Simulation summary

Task: estimate the DFT-PBEsol result for Ti3NbN4 (#194).
Answer: logarithmic average phonon frequency ω_log 35.5 meV, clean-limit London penetration depth 60 nm, ξ0 (clean limit) 24 nm, relative width of the superconducting gap distribution on the Fermi surface 44 % and λep⟨(ħω)²⟩ 1408 meV²

Q: What does r2SCAN+rVV10 give for MgAs2 (#92)?
A: The K0 is 48 GPa.

Task: estimate the HSE06 with spin-orbit coupling result for CuNbN2 (#166).
Answer: theoretical electronic band gap 1.12 eV
In the lab, CuNbN2 (R-3m) shows an optical gap of 1.3 eV (optical absorption onset).

Task: estimate the DFT-r2SCAN result for Cu8H (#164).
Answer: second-largest principal plasma energy ħω_p as a fraction of the largest 1, flat-surface solar absorptance 26 %, luminous transmittance in daylight (10 nm film) 31 %, −ε′/ε″ (633 nm) 0.65, reflectivity at 633 nm 65 % and ΔR between polarizations at 633 nm 10 points

Task: estimate the r2SCAN+rVV10 result for ordered Cd0.5Zn0.5As2 (#22).
Answer: average volume per atom 22.9 Å^3/atom

Q: What does DFT-r2SCAN give for M'-yttrium orthotantalate?
A: The theoretical electronic band gap is 4.59 eV.
Experiment gives it an optical gap of 5.1 eV (at an unstated temperature, from absorption and luminescence, on a powder).

Task: estimate the DFT-r2SCAN result for the (010) surface of InBr (indium monobromide) (#63).
Answer: valence band maximum below the vacuum level 4.61 eV

Q: What does DFT-r2SCAN give for Cs2Cd3Te4 (#72)?
A: The G-modulus is 9 GPa and the elastic modulus (E) is 23 GPa.

Q: What does DFT-r2SCAN give for Zn2PdPt2O8 (#12)?
A: The average volume per atom is 11.5 Å^3/atom.

Q: What does DFT-r2SCAN give for VFeCoBe (F-43m)?
A: The magnetization M is 0.00 μB per atom.

Task: estimate the r2SCAN+rVV10 result for (NO)(PF6) (nitrosyl hexafluorophosphate) (#19).
Answer: enthalpy of formation -2.14 eV per atom

Task: estimate the r2SCAN+U+rVV10 result for Mg3NiO4 (#139).
Answer: crystal density 4.43 g/cm^3 and energy above the lowest-energy combination of other phases -5 meV atom⁻¹

Q: What does DFT-r2SCAN give for Ni3As2Se (#194)?
A: The K0 is 139 GPa.

Q: What does DFT-r2SCAN give for the (11-23) surface of TiTaReOs (#166)?
A: The surface energy σ is 3.62 J/m².

Task: estimate the DFT-r2SCAN result for CaZn10In (#141).
Answer: enthalpy of formation -0.18 eV per atom

Task: estimate the DFT-HSE06 result for BeO (beryllia) (#225).
Answer: magnetization M 0.00 μB per atom

Q: What does HSE06 with independent particles, at long wavelengths give for Sr2AlNbO6 (strontium aluminum niobate) (#225) (wavelength: 193)?
A: The zero-frequency refractive index n(0) from HSE06 bands in the IPA is 2.00 and the zero-frequency IPA birefringence from the HSE06 band structure is 0.000.

Task: estimate the DFT-PBEsol result for Cs2Bi2V2WO12 (#15).
Answer: enthalpy of formation -2.07 eV per atom

Q: What does r2SCAN, from the optical spectrum give for Sr2TiWO6 (#225)?
A: The ħω_p (Drude) is 4.58 eV.

Q: What does DFT-r2SCAN give for the (114) surface of LiY2Au6 (#139)?
A: The surface energy σ is 0.96 J/m².

Q: What does r2SCAN+rVV10 give for MgSi2P2Cl2 (#160)?
A: The K0 is 34 GPa.

Task: estimate the DFT-HSE06 result for TiSnO3 (#87).
Answer: assured DOS mass md* for holes from HSE06 0.89 m_e

Q: What does DFT-r2SCAN give for the (010) surface of ordered In0.25Al0.75P (#31)?
A: The surface energy σ is 0.82 J/m².

Task: estimate the PBE0 result for Ba9Si12O15(CN2)6N8 (P1).
Answer: enthalpy of formation -1.78 eV per atom

Q: What does r2SCAN with independent particles and G0W0's gap, where absorption reaches 1 per μm give for GeSi2O6 (#5) (gap: G0W0, wavelength: 589, thickness: 500) (remark: by direct transitions alone, 0.44 eV above the indirect gap)?
A: The threshold energy hν for an absorption coefficient of 1 per micron is 8.38 eV.

Task: estimate the strained cells' stresses (r2SCAN+rVV10) result for Tl2ZnSiTe4 (#121) (temperature: 600, bands: hse06, carriers: electrons, doping: 19).
Answer: longitudinal modulus CL as entered in AMSET 50 GPa

Task: estimate the DFT-r2SCAN result for Pd6Ag5Zn (P2/m).
Answer: magnetization M 0.00 μB per atom

Task: estimate the DFT-r2SCAN result for Li3Ag2F4 (#166).
Answer: average volume per atom 10.2 Å^3/atom

Q: What does DFT-r2SCAN give for GaAsO4 (Cmmm) (temperature: 300)?
A: The largest principal value of the r2SCAN BTE lattice thermal conductivity tensor at 300 K is 41.54 W/(m K), the mean κ_lat at 300 K with no phonon–isotope scattering (r2SCAN phonon BTE) is 31.12 W/(m K), the Γ_4ph/Γ_total of heat-carrying phonons at 300 K (r2SCAN, BTE) is 7.7 %, the r2SCAN BTE mean free path Λ50 at 50% thermal conductivity accumulation at 300 K is 52.1 nm, the phononic thermal conductivity κph parallel to the crystallographic a axis at 300 K from the BTE at the r2SCAN level is 13.59 W/(m K) and the b-axis lattice thermal conductivity at 300 K from the Boltzmann transport equation with r2SCAN is 37.29 W/(m K).

Q: What does PBEsol with the coupling to phonons give for Zr4Nb4Ni (#12)?
A: The electronic heat capacity coefficient γel is 63.88 mJ/(mol K²).

Q: What does DFT-r2SCAN give for Rb2TaSbO6 (#225) (temperature: 300)?
A: The κph ∥ c (300 K, BTE, r2SCAN) is 15.39 W/(m K).

Q: What does r2SCAN+rVV10 give for K2AgAu (#63)?
A: The smallest principal plasma frequency ħω_p is 2.15 eV, the second-largest principal plasma energy ħω_p as a fraction of the largest is 0.61, the flat-surface solar absorptance is 54 %, the luminous transmittance in daylight (10 nm film) is 43 %, the −ε′/ε″ (633 nm) is 0.19 and the reflectivity at 633 nm is 44 %.